C₂GeSi₇ (Imm2, no. 44) by PET-OMAD-S (machine-learned potential) -> incompressibility 116 GPa
Cd₂Mg₂S₃Se (Pmm2, no. 25), at 1 GPa by LDA -> cell volume per atom 23.8 A^3/atom
hcp nickel (P6₃/mmc, no. 194) by vdW-DF-C09 -> cell volume per atom 10.5 A^3/atom; vs experiment: Ni (Fm-3m): volume 10.94 Å³/atom (diffraction)
Hg₂Zn₂Se₃Te (C2, no. 5) by Stillinger-Weber (force field) -> cell volume per atom 26.7 A^3/atom
Cd₅OSe₄ (I-4m2, no. 119) by r2SCAN -> calculated electronic band gap 0.79 eV
MgZn₃S₃Se (R3m, no. 160), with the lattice vectors of CdZn₃S₃Se by HSE06+BSE -> refractive index at 589 nm including excitonic effects 2.611
ScPO₃ (R3m, no. 160) by r2SCAN+D3(BJ)-ATM -> average high-frequency dielectric constant 3.556, directionally averaged long-wavelength refractive index 1.886, birefringence (n_e − n_o) -0.132
In₃AlTe₆ (Cm, no. 8) by r2SCAN+D3(BJ) -> crystallographic density D_x 5.776 g/cc, mean NN distance 2.766 Å, unit-cell edge length a 7.412 Å, cell length b 4.228 Å, c-axis lattice parameter 21.02 Å, lattice parameter β (conventional cell) 97.11 degrees
CsTl₂NbTe₄ (I-42m, no. 121) by AM05 -> ΔH_f -0.44 eV per atom
Mg3Zn2Se2Te3 (Imm2) by HSE12s -> calculated electronic band gap 2.66 eV
FrPtF₆ (R-3m, no. 166) by PBEsol -> incompressibility 10 GPa
SrScInO₄ (Cmc2₁, no. 36) by r2SCAN+D3(BJ)-ATM -> average electron effective mass 0.46 m0